First-principles data

Calculations on Cs2NaZnF6 [Fm-3m] with GGA-PBEsol yield a ρ of 4.753 g/cc, a mean nearest-neighbor separation of 2.231 Å, an a-axis lattice constant of 8.681 Å and a mean Cs-site bond distance (CN = 12) of 3.076 Å.

With OFR2, we obtain for HfTiZr2Ta4Ge4 [P4mm] (+1% uniaxial strain along [100]) a density of states within about 0.4 eV of the Fermi energy of 0.530 states/eV per atom.

Calculations on CuAlCo₅ [I4mm] (biaxial ε_∥ = -0.8%, (001) plane) with HSE (remark: doubtful: the run may have ended in a false, metastable or unconverged electronic or spin state) yield a magnetic moment per atom of 1.29 μ_B/atom.

Calculations on Ni₃GeTe₄ [I4̄2m] with r²SCAN yield a ρ of 6.472 g/cc, a mean nearest-neighbor separation of 2.485 Å, an a-axis lattice constant of 5.798 Å, a c of 11.59 Å and a mean Ni-site bond distance (CN = 4) of 2.459 Å.

Calculations on YVO4 [I41/amd] (-2% biaxial strain in the (100) plane) with r²SCAN yield a V/N of 13.0 Å^3/atom. In experiments on unstrained YVO4 (I41/amd), the volume is 13.28 Å³/atom (diffraction).

Calculations on C₄Cl₃CoO₄Ge [R3] (pressure: 1.5 GPa) with rev-vdW-DF2 yield an effective mass of electrons of 1.93 m_e.

Calculations on Co₆FeMn₅ [Cmmm] with r²SCAN yield a calculated band-gap energy of 0.00 eV.

With GGA-PBEsol, we obtain for Hg4PbSe4Te [Imm2] a V/N of 31.9 Å^3/atom.

Calculations on MnY₂Mg₂S₆ [C2/m] with r²SCAN yield an effective mass of electrons of 0.52 m_e.

With r²SCAN, we obtain for Ga7N6Sb [R3m] a V/N of 13.8 Å^3/atom.

With MS1, we obtain for Ag₄Pd₂Ti [C2/m] (pressure: 10 GPa) a density of states within about 0.2 eV of the Fermi energy of 0.432 states/eV per atom.

Calculations on TaK₃SeTe₃ [R3m] (uniaxially strained by -0.5% along [0001]) with r²SCAN yield a V/N of 38.1 Å^3/atom.